Simulation summary

formula	symmetry	system	theory	remark	result	experiment
CaAuZn3	I4mm, no. 107	-	HSE12s	without LO-TO splitting	ω_max(Γ) 182 1/cm	-
CaGaH5	P21, no. 4	+3% biaxial strain in the (001) plane, other dimensions held	LDA	-	strain energy per atom 4.989 meV/atom; mean biaxial stress (tension positive) 3.014 GPa	-
Na2AcYTe2S2	P2/m, no. 10	-	r2SCAN+D3(BJ)	-	maximum zone-centre vibrational frequency of the computational cell 234.9 1/cm	-
Au2SnCuIn2	C2, no. 5	-	HSE06	-	theoretical electronic band gap 0.00 eV	-
Y3ScC2Se2	P3m1, no. 156	-	PET-OMat-S (machine-learned potential)	without LO-TO splitting	ω_max(Γ) 529 1/cm	-
Sc2Co3Ga	R-3m, no. 166	at 2.5 GPa	HSE06	-	cell volume per atom 13.6 Å^3/atom	-
Sr3PCl3	Pm-3m, no. 221	-	r2SCAN	-	enthalpy of formation -2.33 eV per atom	-
MnRhPtSn	F-43m, no. 216	-	HSE06	-	magnetic moment 1.31 μB/atom	-
Ca3Al	Pm-3m, no. 221	-	LDA	without LO-TO splitting	ω_max(Γ) 223 1/cm	-
Ge2Si	P3m1, no. 156	-0.75% biaxial strain in the (0001) plane	GFN1-xTB (tight binding)	-	cell volume per atom 23.3 Å^3/atom	-
ordered MgS0.8Te0.2	I-4m2, no. 119	-1% biaxial strain in the (001) plane	PBEsol	-	lowest ω_opt(Γ) (< 0 if imaginary) 45.65 1/cm; direction-averaged optical dielectric constant 4.538; orientationally averaged refractive index in the long-wavelength limit 2.130; linear birefringence (e-ray index minus o-ray index) -0.003	-
La2CdCuSi2	P-6m2, no. 187	-	PET-OMat-S (machine-learned potential)	-	enthalpy of formation -0.53 eV per atom	-
Ba2Pb3SnS6	C2	-	r2SCAN	-	enthalpy of formation -1.22 eV per atom	-
In3Al2P3As2	Imm2	-	PBEsol	-	enthalpy of formation -0.31 eV per atom	-
SrSi2-type barium silicide	-	-	PET-OMat-S (machine-learned potential)	-	cell volume per atom 25.9 Å^3/atom	BaSi2 (P-3m1): volume 25.20 Å³/atom (diffraction)
Sn4N	Cmmm, no. 65	-	PBEsol	-	enthalpy of formation 0.27 eV per atom	-
Sr3CaS3O	Amm2, no. 38	-	MS-PBEl	-	directionally averaged hole effective mass (harmonic mean) 0.931 m₀; excess enthalpy over a mechanical mixture of Cmmm Sr3CaO4 and Cmmm Sr3CaS4 106.2 meV/atom	-
C15 NbCr2	Fd-3m, no. 227	+2.4% uniaxial strain along [110], other dimensions held	HSE06	-	N(E) within ~0.2 eV of E_F 0.578 states/eV per atom; strain energy per atom 8.171 meV/atom; σ (uniaxial, tension positive) 7.759 GPa	-
MgTl2SiSe4	I-42m, no. 121	-	PBEsol	-	lowest ω_opt(Γ) (< 0 if imaginary) 23.10 1/cm	-
NiCu2In	P4/mmm	-	r2SCAN+rVV10	-	enthalpy of formation -0.03 eV per atom	-
Li3InAl2S6	I-4, no. 82	on the lattice of Li3InAl2Se6	HSE06	-	theoretical smallest direct gap 3.820 eV	-
Y2AsSe	Pmmn, no. 59	-	PBEsol	-	N(E) within ~0.2 eV of E_F 0.285 states/eV per atom; Hill shear modulus 52.15 GPa; Hill-averaged Young's modulus 129.5 GPa; ν (Hill average) 0.242; longitudinal acoustic velocity (polycrystalline average) 5.108 km s⁻¹; transverse wave speed c_T in a polycrystalline solid 2.981 km s⁻¹	-
CdAl4N4Te	R3m	-	PBEsol	-	cell volume per atom 14.2 Å^3/atom	-
AgAl7	Pmmm, no. 47	-	PET-OMAD-S (machine-learned potential)	without LO-TO splitting	ω_max(Γ) 303 1/cm	-